[r2SCAN+U+rVV10 shifted to the HSE06 gap] Na2CaMnCl6 (R3, No. 146): refractive index at long wavelengths = 1.68, electronic permittivity = 2.83, refractive index at 589 nm = 1.70, birefringence at long wavelengths = 0.003, birefringence at 589 nm = 0.003, Abbe number = 43
[r2SCAN+U shifted to the HSE06 gap] Na4LiNi5O10 (C2/m): refractive index at long wavelengths = 2.26, electronic permittivity = 5.09, refractive index at 589 nm = 2.46, birefringence at long wavelengths = 0.527, birefringence at 589 nm = 0.616, onset of direct absorption at 1 per μm = 2.42 eV
[r2SCAN shifted to the HSE06 gap] RbBaAlF6 (P-31c, No. 163): refractive index at long wavelengths = 1.45, electronic permittivity = 2.11, refractive index at 589 nm = 1.46, birefringence at long wavelengths = 0.013, birefringence at 589 nm = 0.013, Abbe number = 110
[r2SCAN+rVV10 shifted to the HSE06 gap] In2S3 (Cc): refractive index at long wavelengths = 2.38, electronic permittivity = 5.65, refractive index at 589 nm = 2.58, birefringence at long wavelengths = 0.019, birefringence at 589 nm = 0.096, onset of direct absorption at 1 per μm = 2.26 eV; vs expt.: In2S3 (I41/amd): electronic permittivity = 6.5; In2S3 (γ, P-3m1): refractive index = 3.06 (300 K, As-doped)
[r2SCAN+U+rVV10 shifted to the HSE06 gap] Cs2RbMn3Cl9 (R-3m, No. 166): refractive index at long wavelengths = 1.74, electronic permittivity = 3.04, refractive index at 589 nm = 1.77, birefringence at long wavelengths = 0.013, birefringence at 589 nm = 0.014, Abbe number = 42
[r2SCAN+rVV10 shifted to the HSE06 gap] CHCuN7 (P212121, No. 19): refractive index at long wavelengths = 1.88, electronic permittivity = 3.54, refractive index at 589 nm = 1.96, birefringence at long wavelengths = 0.422, birefringence at 589 nm = 0.497, Abbe number = 12
[r2SCAN+rVV10 shifted to the HSE06 gap] PbSnBr4 (C2/m, No. 12): refractive index at long wavelengths = 2.26, electronic permittivity = 5.09, refractive index at 589 nm = 2.39, birefringence at long wavelengths = 0.080, birefringence at 589 nm = 0.089, Abbe number = 12
[r2SCAN shifted to the HSE06 gap] SrDy2S4 (Pnma, No. 62): refractive index at long wavelengths = 2.34, electronic permittivity = 5.47, refractive index at 589 nm = 2.46, birefringence at long wavelengths = 0.053, birefringence at 589 nm = 0.065, onset of direct absorption at 1 per μm = 3.44 eV
[r2SCAN shifted to the HSE06 gap] PbUO4 (Pbcm, No. 57): refractive index at long wavelengths = 2.23, electronic permittivity = 4.99, refractive index at 589 nm = 2.31, birefringence at long wavelengths = 0.103, birefringence at 589 nm = 0.099, Abbe number = 23
[r2SCAN shifted to the HSE06 gap] BiZnO2F (P4mm, No. 99): refractive index at long wavelengths = 2.00, electronic permittivity = 3.98, refractive index at 589 nm = 2.05, birefringence at long wavelengths = 0.124, birefringence at 589 nm = 0.134, Abbe number = 26
[r2SCAN+rVV10 shifted to the HSE06 gap] C14H14N2S3 (P-1): refractive index at long wavelengths = 1.96, electronic permittivity = 3.84, refractive index at 589 nm = 2.10, birefringence at long wavelengths = 0.541, birefringence at 589 nm = 0.786, onset of direct absorption at 1 per μm = 2.92 eV
[r2SCAN+rVV10 shifted to the HSE06 gap] MgSnAsP (I212121, No. 24): refractive index at long wavelengths = 2.97, electronic permittivity = 8.80, refractive index at 589 nm = 3.51, birefringence at long wavelengths = 0.046, birefringence at 589 nm = 0.070, onset of direct absorption at 1 per μm = 1.80 eV
[r2SCAN+rVV10 shifted to the HSE06 gap] GeS (Imm2, No. 44): refractive index at long wavelengths = 2.87, electronic permittivity = 8.22, refractive index at 589 nm = 3.26, birefringence at long wavelengths = 0.159, birefringence at 589 nm = 0.222, onset of direct absorption at 1 per μm = 2.03 eV; vs expt.: GeS (Pnma): refractive index = 3.5 (single crystal, 298 K, zero-frequency limit, electronic part only), electronic permittivity = 14.8 (along c)
[r2SCAN shifted to the HSE06 gap] Na3NpO4(OH)2 (Fdd2): refractive index at long wavelengths = 1.76, electronic permittivity = 3.10, refractive index at 589 nm = 1.80, birefringence at long wavelengths = 0.118, birefringence at 589 nm = 0.125, Abbe number = 26
[r2SCAN+rVV10 shifted to the HSE06 gap] K3La2SmTe6 (C2/m): refractive index at long wavelengths = 2.46, electronic permittivity = 6.06, refractive index at 589 nm = 2.76, birefringence at long wavelengths = 0.164, birefringence at 589 nm = 0.283, onset of direct absorption at 1 per μm = 2.73 eV
[r2SCAN shifted to the HSE06 gap] Sr3Y2PuN6 (C2/m, No. 12): refractive index at long wavelengths = 2.72, electronic permittivity = 7.38, refractive index at 589 nm = 2.79, birefringence at long wavelengths = 0.159, birefringence at 589 nm = 0.386, onset of direct absorption at 1 per μm = 1.61 eV
[r2SCAN+rVV10 shifted to the HSE06 gap] Sr3AlP3 (Cmce, No. 64): refractive index at long wavelengths = 2.69, electronic permittivity = 7.21, refractive index at 589 nm = 3.18, birefringence at long wavelengths = 0.077, birefringence at 589 nm = 0.232, onset of direct absorption at 1 per μm = 2.03 eV
[r2SCAN+rVV10 shifted to the HSE06 gap] HoI2Br (C2/m, No. 12): refractive index at long wavelengths = 2.01, electronic permittivity = 4.03, refractive index at 589 nm = 2.08, birefringence at long wavelengths = 0.071, birefringence at 589 nm = 0.088, Abbe number = 19
[r2SCAN shifted to the HSE06 gap] langasite-type Sr3Al3NbSi2O14: refractive index at long wavelengths = 1.75, electronic permittivity = 3.05, refractive index at 589 nm = 1.77, birefringence at long wavelengths = 0.025, birefringence at 589 nm = 0.027, Abbe number = 47
[r2SCAN+rVV10 shifted to the HSE06 gap] triclinic H3BO3: refractive index at long wavelengths = 1.47, electronic permittivity = 2.15, refractive index at 589 nm = 1.47, birefringence at long wavelengths = 0.127, birefringence at 589 nm = 0.129, Abbe number = 93; vs expt.: refractive index = 1.459 (at 589 nm, greatest principal value), size of the birefringence = 0.119 (sassolite)
[r2SCAN+rVV10 shifted to the HSE06 gap] C32H20Co2N2O8 (C2/m, No. 12): refractive index at long wavelengths = 1.87, electronic permittivity = 3.50, refractive index at 589 nm = 1.95, birefringence at long wavelengths = 0.368, birefringence at 589 nm = 0.465, Abbe number = 10
[r2SCAN+rVV10 shifted to the HSE06 gap] Rb3LaPu2S6 (C2/m, No. 12): refractive index at long wavelengths = 2.11, electronic permittivity = 4.44, refractive index at 589 nm = 2.21, birefringence at long wavelengths = 0.173, birefringence at 589 nm = 0.241, onset of direct absorption at 1 per μm = 2.69 eV
[r2SCAN shifted to the HSE06 gap] Rb3Ac2InO6 (C2/m, No. 12): refractive index at long wavelengths = 1.86, electronic permittivity = 3.48, refractive index at 589 nm = 1.90, birefringence at long wavelengths = 0.066, birefringence at 589 nm = 0.074, Abbe number = 31
[r2SCAN+rVV10 shifted to the HSE06 gap] C5H6AgClN2O4 (P-1, No. 2): refractive index at long wavelengths = 1.75, electronic permittivity = 3.07, refractive index at 589 nm = 1.79, birefringence at long wavelengths = 0.299, birefringence at 589 nm = 0.346, Abbe number = 26
[r2SCAN+rVV10 shifted to the HSE06 gap] ordered K3OBr0.5Cl0.5 (Cmmm, No. 65): refractive index at long wavelengths = 1.62, electronic permittivity = 2.63, refractive index at 589 nm = 1.69, birefringence at long wavelengths = 0.005, birefringence at 589 nm = 0.006, onset of direct absorption at 1 per μm = 2.38 eV
[r2SCAN shifted to the HSE06 gap] TmZn3P3 (P63/mmc, No. 194): refractive index at long wavelengths = 3.28, electronic permittivity = 10.8, refractive index at 589 nm = 3.90, birefringence at long wavelengths = 0.032, birefringence at 589 nm = 0.039, onset of direct absorption at 1 per μm = 2.19 eV
[r2SCAN+U shifted to the HSE06 gap] Li6NiO4 (Pmmn): refractive index at long wavelengths = 1.71, electronic permittivity = 2.94, refractive index at 589 nm = 1.74, birefringence at long wavelengths = 0.039, birefringence at 589 nm = 0.044, Abbe number = 35
[r2SCAN+rVV10 shifted to the HSE06 gap] C6H8CaN2O8S2 (P-1, No. 2): refractive index at long wavelengths = 1.84, electronic permittivity = 3.37, refractive index at 589 nm = 1.91, birefringence at long wavelengths = 0.469, birefringence at 589 nm = 0.580, Abbe number = 13
[r2SCAN shifted to the HSE06 gap] CsK2MnH6 (I4/mmm, No. 139): refractive index at long wavelengths = 1.79, electronic permittivity = 3.19, refractive index at 589 nm = 1.85, birefringence at long wavelengths = 0.040, birefringence at 589 nm = 0.052, onset of direct absorption at 1 per μm = 3.47 eV
[r2SCAN+rVV10 shifted to the HSE06 gap] C11H16O8 (P21): refractive index at long wavelengths = 1.61, electronic permittivity = 2.59, refractive index at 589 nm = 1.63, birefringence at long wavelengths = 0.139, birefringence at 589 nm = 0.153, Abbe number = 52
[r2SCAN+rVV10 shifted to the HSE06 gap] KHoS2 (R-3m): refractive index at long wavelengths = 2.15, electronic permittivity = 4.62, refractive index at 589 nm = 2.24, birefringence at long wavelengths = 0.098, birefringence at 589 nm = 0.123, Abbe number = 17
[r2SCAN+U shifted to the HSE06 gap] BaTmFe4O7 (P21, No. 4): refractive index at long wavelengths = 2.07, electronic permittivity = 4.30, refractive index at 589 nm = 2.25, birefringence at long wavelengths = 0.046, birefringence at 589 nm = 0.152, onset of direct absorption at 1 per μm = 2.33 eV